Simulation summary

crystal  space group  case  theory  remark  result  measured
CaMg2NiSe4  Fmmm  -  MACE-MPA-0 (machine-learned potential)  -  elastic-constant Debye temperature TD 329.4 K  -
ZrRhGa  P-62m  -  r²SCAN  -  bulk elastic modulus 161 GPa  -
Y2NiZn  P2_1/m  uniaxially strained by +1.6% along [001]  r²SCAN  -  N(E) within ~0.2 eV of EF 0.859 states/eV per atom; ΔE vs. the undeformed cell 0.412 meV/atom; σ (uniaxial, tension positive) 0.378 GPa  -
W2VSe6  C2/m  -  r2SCAN+rVV10  -  N(E) within ~0.2 eV of EF 0.439 states/eV per atom; degree of spin polarisation around EF 52.46 %; highest spin magnetic moment among all atomic sites 1.174 μ_B  -
Mn2CrGeS6  R3  +4.5% uniaxial strain along [0001]  GGA-PBEsol  -  N(E) within ~0.2 eV of EF 0.535 states/eV per atom; degree of spin polarisation around EF -61.93 %; highest spin magnetic moment among all atomic sites 2.389 μ_B; ΔE vs. the undeformed cell 10.90 meV/atom; σ (uniaxial, tension positive) 4.978 GPa  -
Au5Sn  R32  +1.5% biaxial strain in the (0001) plane  HSE  -  computed band gap Eg 0.00 eV  unstrained Au5Sn (R32): band gap = 0 eV (a metal, no gap)
TaWNiAl  F-43m  -  PET-OMat-S (machine-learned potential)  -  longitudinal wave velocity of the polycrystalline aggregate 4.604 km/s; polycrystalline transverse sound velocity 2.155 km/s; elastic-constant Debye temperature TD 291.9 K  -
CdZnHfSe4  I-4  -  GGA-PBEsol  -  ΔEf -0.72 eV per atom  -
Fe4CoSb4  I4/m  -  GGA-PBEsol  -  volume per atom 17.2 A^3/atom  -
PtIr4Al5  P4/m  -  PET-OMat-S (machine-learned potential)  -  ΔEf -0.92 eV per atom  -
Ca2TeF2  P-3m1  -  GGA-PBEsol  -  Voigt–Reuss–Hill shear modulus 28.69 GPa; polycrystalline Young's modulus (Hill) 72.93 GPa; C11 75.59 GPa; C12 30.38 GPa; C13 41.03 GPa  -
Zr5Si4  R-3m  (0001) biaxial strain, ε = +2.25%  r²SCAN  -  N(E) within ~0.2 eV of EF 0.355 states/eV per atom; average in-plane stress (tensile positive) 2.096 GPa  -
WMo2  P-1  under 5 GPa pressure  r²SCAN  -  lattice constant a 2.723 Å; length of lattice vector b 5.216 Å; lattice constant c 6.846 Å; crystal density 13.39 g cm⁻³; nearest-neighbor distance averaged over all atoms 2.720 Å; minimum first-shell distance around Mo 2.719 Å  -
GaSnBi2  Fm-3m  -  AM05  without LO-TO splitting  ω_max(Γ) 91 cm^-1  -
Mg3HgSe2Te2  Amm2  -  GGA-PBEsol  -  computed lowest direct band-gap energy E_dir 0.817 eV  -
Mo3WSe8  Pm  -  rev-vdW-DF2  -  computed band gap Eg 0.88 eV  -
Mg2Zn3Se5  Imm2  -  r²SCAN  -  hole effective mass mh* harmonically averaged over directions 0.389 mₑ  -
Ti5NbCo6  Immm  -  HSE  -  computed band gap Eg 0.00 eV  -
Mg2Cd3Se3Te2  R3m  -  HSE  -  computed lowest direct band-gap energy E_dir 1.249 eV  -
Pb2SnTi3O9  P4/mmm  -  MACE-MPA-0 (machine-learned potential)  -  volume per atom 12.5 A^3/atom  -
rock-salt rubidium fluoride  -  uniaxially strained by +2% along [001]  GGA-PBEsol  -  crystal density 3.881 g cm⁻³; nearest-neighbor distance averaged over all atoms 2.795 Å; minimum first-shell distance around Rb 2.795 Å; longest Rb bond length in the first coordination shell 2.861 Å; average transverse strain -0.342 %  unstrained RbF (NaCl structure, Fm-3m): density = 3.8665 g/cm³
Ge4SeTe3  Pm  uniaxially strained by +0.8% along [100]  HSE12s  -  computed band gap Eg 0.41 eV  -
Pd3Ni3Ag2AuSn6  R3  (10-10) biaxial strain, ε = -2%  r²SCAN  -  volume per atom 17.7 A^3/atom  -
Ag2HgGeSeTe3  Aem2  ordered Cm structure with 42% unlike-atom pairs  DFT-LDA  doubtful: it includes the strain energy of another functional's geometry  ΔE relative to the Cm ordered structure (50% unlike pairs) -2.052 meV/atom  -
TaSSe  -  sheet  r²SCAN  without LO-TO splitting  ω_max(Γ) 366 cm^-1  -
TiCu3Al8  C222  -  r²SCAN  -  longest Ti bond length in the first coordination shell 2.635 Å  -
NbGeC2  P3m1  -  r²SCAN  -  lattice constant a 3.303 Å; lattice constant c 22.27 Å; crystal density 5.984 g cm⁻³; nearest-neighbor distance averaged over all atoms 2.025 Å; minimum first-shell distance around C 2.004 Å; longest C bond length in the first coordination shell 2.174 Å  -
PdInSn4  P4/mmm  -  r²SCAN  -  volume per atom 26.3 A^3/atom  -
Sn4Ta4TeSe3  I4mm  (001) biaxial strain, ε = +2%  r2SCAN+D3(BJ)  -  N(E) within ~0.4 eV of EF 0.381 states/eV per atom; average in-plane stress (tensile positive) 3.346 GPa  -
Ta2Te3  C2/m  uniaxially strained by -0.5% along [010]  r2SCAN+D3(BJ)  -  lattice constant a 14.62 Å; length of lattice vector b 3.499 Å; lattice constant c 12.24 Å; crystal density 9.431 g cm⁻³; nearest-neighbor distance averaged over all atoms 2.799 Å; minimum first-shell distance around Te 2.776 Å  Ta2Te3 (C2/m): b = 3.5, c = 12.237 Å (powder, Guinier X-ray diffraction, on the paper's own axes)
V2Pd  Cmmm  -  r²SCAN  -  crystal density 8.349 g cm⁻³; nearest-neighbor distance averaged over all atoms 2.522 Å; lattice constant a 4.319 Å; length of lattice vector b 12.96 Å; lattice constant c 2.961 Å  -
InSiTe3  P-31m  +4.5% shear strain between [11-20] and [1-100]  rev-vdW-DF2  -  50th-percentile optical transition energy 2.661 eV; ΔE vs. the undeformed cell 4.769 meV/atom; shear stress 1.085 GPa  -